Calculated properties

Experimentally, Mg2GeO4 (spinel, Fd-3m) has an optical gap of 5.1 eV (film, spectroscopic ellipsometry). According to DD-r2SCANH, Mg2GeO4 (Fd-3m) (+3.6% uniaxial strain along [001]) has a computed band gap of 6.65 eV. According to MACE-MPA-0 (machine-learned potential), Ti2PdAu3 (P4mm) (remark: without LO-TO splitting) has a top optical phonon of 235 cm⁻¹. At the MS-PBEl level, AuZn3 (Pm-3m) shows a density of states within about 0.2 eV of the Fermi level of 0.233 states/eV per atom and a mean Fermi velocity of 13.63 10⁵ m/s. At the r2SCAN+rVV10 level, CuAuIn4 (P4/mmm) shows a density of states within about 0.2 eV of the Fermi level of 0.318 states/eV per atom. At the DFT-r2SCAN level, Ta4NbW (C2/m) ((010) in-plane biaxial strain of -1.6%) shows a longest distance from Nb to its first shell of neighbours of 2.822 Å and a strain normal to the (010) plane of 1.676 %. Measurements on ScN (Fm-3m) find a highest zone-centre phonon of 340.7 cm⁻¹ (film, spectroscopic ellipsometry). At the DFT (LDA) level, rock-salt ScN (Fm-3m) (+1.5% uniaxial deformation along [111]) (remark: without LO-TO splitting) shows a top optical phonon of 313 cm⁻¹. At the DFT-r2SCAN level, LiRhS2 (P-3m1) (shear strain of +3% between the [0001] and [1-100] directions) shows a static permittivity of 16.9. At the DFT-PBEsol level, Ba2AuIn3 (Cm) ((001) in-plane biaxial strain of -3%) shows a lowest optical phonon at the zone centre (negative if imaginary) of 44.26 cm⁻¹. At the HSE12s level, MgCuAs (P63/mmc) (remark: doubtful) shows a computed band gap of 0.23 eV. According to DFT-r2SCAN, Ti2Mo (C2/m) has a volume of 16.4 Å³ per atom. According to DFT-PBEsol, ZnScInSSe3 (P1) has a longitudinal speed of sound in a polycrystal of 3.162 km/s, a transverse speed of sound in a polycrystal of 1.631 km/s and an elastic Debye temperature of 183.8 K. According to r2SCAN+D3(BJ)-ATM, SrLa2TiO6 (C2/m) has an energy of formation of -3.50 eV per atom. According to DFT-r2SCAN, Pt2CuAl (P4/mmm) has a density of states within about 0.2 eV of the Fermi level of 0.183 states/eV per atom, a mean Fermi velocity of 6.298 10⁵ m/s, a shear modulus (Hill average) of 91.86 GPa, a Young's modulus (Hill average) of 241.9 GPa, an elastic constant C11 of 330.7 GPa and an elastic constant C12 of 152.1 GPa. At the optB88-vdW level, AlBP2 (R3m) shows a volume of 16.6 Å³ per atom. At the PET-OMAD-S (machine-learned potential) level, Mg3SSe2 (Immm) (remark: without LO-TO splitting) shows a top optical phonon of 257 cm⁻¹. At the rMS-RPBEl level, TiSiC2 (P63mc) (-3% biaxial strain in the (10-10) plane) shows a computed band gap of 1.17 eV. According to SCAN+rVV10, ScZrCo4 (F-43m) has a density of states within about 0.2 eV of the Fermi level of 1.003 states/eV per atom. At the r2SCAN+rVV10 level, gamma-Ni2SiO4 ((110) in-plane biaxial strain of +0.8%) shows a net moment of 0.57 μB per atom. According to PET-OMat-S (machine-learned potential), TiMoCu6 (P4/mmm) has an elastic constant C11 of 258.0 GPa, an elastic constant C12 of 31.19 GPa, an elastic constant C13 of 116.7 GPa, an elastic constant C33 of 232.9 GPa and an elastic constant C44 of 69.49 GPa. According to PET-MAD-S 1.6 (machine-learned potential), AgAlSe2O8 (C2/m) has a bulk modulus of 56 GPa. At the vdW-DF-cx level, InGaS2 (I4/mcm) shows an energy of formation of -0.63 eV per atom. At the DFT (LDA) level, B2NP (R3m) shows an energy of formation of -0.56 eV per atom. At the rVV10 level, InSnTe (R-3m) shows a shear modulus (Hill average) of 12.51 GPa, a Young's modulus (Hill average) of 32.47 GPa, an elastic constant C11 of 50.48 GPa, an elastic constant C12 of 18.57 GPa, an elastic constant C13 of 15.40 GPa and an elastic constant C33 of 42.42 GPa. At the rVV10 level, Sn2TeSe6 (P-31m) shows a bulk modulus of 31 GPa. According to DFT-PBEsol, BeAl2Se4 (I-4) (remark: doubtful) has a hole mass (harmonic mean over directions) of 0.413 m_e. According to SevenNet-0+D3(BJ) (machine-learned potential), Y2TaNbO8 (P2) has a volume of 12.4 Å³ per atom. At the OFR2 level, Y2PdTe (R3m) shows a density of states within about 0.2 eV of the Fermi level of 0.399 states/eV per atom and a mean Fermi velocity of 3.173 10⁵ m/s. At the HSEsol level, IrCu3 (P63/mmc) shows a computed band gap of 0.00 eV. According to vdW-DF2, SrPdH4 (Immm) (shear strain of +1.5% between the [001] and [100] directions) has a computed smallest direct gap of 2.255 eV. According to DFT-r2SCAN, MgSc2SiN4 (I-42m) (same cell size and shape as MgGa2SiN4) has a mean distance to the nearest neighbour of 1.822 Å and a mean distance from the Sc site to its 4 nearest neighbours of 1.999 Å. According to DFT (LDA), LaRu2Ge2 (I4/mmm) (same cell size and shape as LaCo2Ge2) has a density of states within about 0.2 eV of the Fermi level of 0.573 states/eV per atom. At the optPBE-vdW level, W2P3 (P63/mmc) (remark: without LO-TO splitting) shows a top optical phonon of 380 cm⁻¹.